First-principles data

compound; symmetry; case; functional; remark; result; expt.
CoMn3Ge; #198; -; r²SCAN; -; compression modulus 118 GPa; -
FeTiSiO5; Cc; -; r2SCAN+U; -; ΔHf -2.8 eV atom⁻¹; -
Al7Si8; #10; no spin; r²SCAN; -; atomic volume 19 Å^3/atom; -
Sc2LaGe3; #62; -; r²SCAN; -; atomic volume 22 Å^3/atom; -
Ni2Sc5Sb; #140; no spin; r²SCAN; -; "D_calc 4.86 g cm⁻³; cohesive energy per atom 4.55 eV atom⁻¹; density of states at the Fermi level 0.886 per eV per atom"; -
Nb8MnO7; #123; -; r²SCAN; -; "D_calc 7.39 g cm⁻³; signed distance to the hull of all other phases (positive above) 68 meV/atom; cohesive energy per atom 6.54 eV atom⁻¹; density of states at the Fermi level 0.23 per eV per atom"; -
Co8Mn4Ge3P; #221; -; r²SCAN; -; magnetization M 1.3 μB/atom; -
GaIn2Hf3; #65; -; r²SCAN; -; theoretical bandgap energy 0.0 eV; -
MoNa4Se5; #2; -; r²SCAN; -; atomic volume 29 Å^3/atom; -
Y2TiO7; #62; -; r2SCAN+rVV10; -; ΔHf -3.0 eV atom⁻¹; -
WN2; #187; -; r²SCAN; -; atomic volume 10 Å^3/atom; WN2 (R-3m): volume = 13.18 Å³/atom (diffraction)
KCo4O8; I4/m; -; r²SCAN; -; "D_calc 5.31 g cm⁻³; signed distance to the hull of all other phases (positive above) -43 meV/atom; cohesive energy per atom 4.63 eV atom⁻¹; density of states at the Fermi level 0.17 per eV per atom"; -
CrTi3C4; #139; -; r²SCAN; -; atomic volume 10 Å^3/atom; -
Ga4Fe10V5Si; #87; -; r²SCAN; -; "shear modulus μ 101 GPa; elastic modulus 250 GPa"; -
MnP-type PdGe; Pnma; -; r²SCAN; -; compression modulus 137 GPa; -
Ti4C; #166; -; r²SCAN; -; magnetization M 0.0 μB/atom; -
MnCuKS2; #119; -; r²SCAN; -; atomic volume 20 Å^3/atom; -
AlCd4PTe4; #143; -; r2SCAN+rVV10; -; atomic volume 31 Å^3/atom; -
Mn2BeF6; #62; -; r2SCAN+U; -; "largest local moment 4.26 μB; saturation magnetization 0.00 T; energy by which FM order is favored over the best competing order -7 meV per magnetic atom"; -
Al3Pt2V; #164; -; r²SCAN; -; atomic volume 15 Å^3/atom; -
Sc3N; P6322; (11-20) surface; r²SCAN; -; surface energy 1.4 J/m^2; -
Ni2Pd3; P-3m1; u: 3.0, double counting: fixed, bands: r2scan, kelvin: 600; r2SCAN+DMFT at 600 K with U = 3 eV and a fixed double counting; -; proportion of states on the magnetic ions at the poorer edge of the DMFT band gap, defined as 0 if the gap is absent or set by a broad band 0.00 %; -
TiCa3O5; #12; -; r²SCAN; -; magnetization M 0.0 μB/atom; -
RuSrNaSiO6; #216; -; HSE; -; theoretical bandgap energy 2.1 eV; -
Tc3Ba4O12; #166; -; r²SCAN; -; "D_calc 6.59 g cm⁻³; cohesive energy per atom 5.60 eV atom⁻¹"; -
Mn2InTiTe5; P21/m; -; r2SCAN+rVV10; the magnetic order is undecided; "largest local moment 4.30 μB; saturation magnetization 0.46 T; Fermi-level spin polarization magnitude 67 %; energy by which FM order is favored over the best competing order 1 meV per magnetic atom"; -
Hg2AuRh3Y2; #65; -; r2SCAN+rVV10; -; ΔHf -0.6 eV atom⁻¹; -
Al2RhFe; #123; no spin; r²SCAN; -; ΔHf -0.6 eV atom⁻¹; -
BiAl5P4; #1; no spin; r2SCAN+rVV10; -; ΔHf -0.5 eV atom⁻¹; -
Ru2Ti2Si; #12; -; r²SCAN; -; ΔHf -0.8 eV atom⁻¹; -
InBi2NaSe4(01-18) slab; #166; -; r2SCAN+rVV10; -; surface energy 0.3 J/m^2; -
Ac2NI3; #2; -; G₀W₀@r2SCAN; -; theoretical difference between the direct and fundamental G0W0 band gaps without excitonic effects 0.04 eV; -